Computed values

According to DFT-r2SCAN, CuNbO₃ (R3̄, no. 148) has a calculated minimum vertical band gap of 1.308 eV. In experiments on CuNbO3 (C2/m), the smallest direct gap is 2.09 eV (powder, diffuse reflectance). According to DFT-PBEsol, GeO₈SiSn₂ (Pm, no. 6) (under biaxial strain of +1.5% in the (001) plane) has a calculated minimum vertical band gap of 1.315 eV. At the DFT-r2SCAN level, ordered Sn₀.₇₅Si₀.₂₅O₂ (Immm, no. 71) (remark: doubtful) shows a calculated minimum vertical band gap of 2.253 eV. According to HSE06@PBE, ordered Sn₀.₂₅Si₀.₇₅C (Cm, no. 8) has a calculated minimum vertical band gap of 3.268 eV. At the HSE06@PBE level, a sheet of ZrSnS4 (-0.5% biaxial strain in its plane) shows a calculated minimum vertical band gap of 1.803 eV. According to DFT-HSE06, a sheet of PtPdSe2S2 (+0.8% biaxial strain in its plane) (remark: doubtful: the cell may not be fully relaxed) has a calculated minimum vertical band gap of 2.309 eV. According to HSE06@PBE, a nanosheet of ordered GeS₀.₅Se₀.₅ has a calculated minimum vertical band gap of 1.599 eV. According to HSE06@PBE, cubic double perovskite O₆Sr₂WZn (P = 2 GPa) has a calculated minimum vertical band gap of 4.879 eV.